First-principles data

According to r2SCAN+rVV10, r-BN [R3m] (at 3 GPa) (remark: doubtful) has a lattice thermal conductivity along the c axis at 300 K of 22.13 W/(m K). Measurements on BN (P63/mmc) at ambient pressure find a thermal conductivity of 4.8 W/(m K) (along c, 295 K, time-domain thermoreflectance).
At the HSE06 level, Ti2TaSn [Ama2] shows a calculated band gap of 0.00 eV.
According to r2SCAN, Ta3AsP2 [Fdd2] has a volume of 16.3 Å³/atom.
According to PET-MAD-S 1.6 (machine-learned potential), InGa3N2As2 [P3m1] has a shear modulus (Hill average) of 33.19 GPa, a Young's modulus (Hill average) of 88.72 GPa, an elastic constant C11 of 121.0 GPa, an elastic constant C12 of 55.98 GPa, an elastic constant C13 of 74.88 GPa and an elastic constant C33 of 188.8 GPa.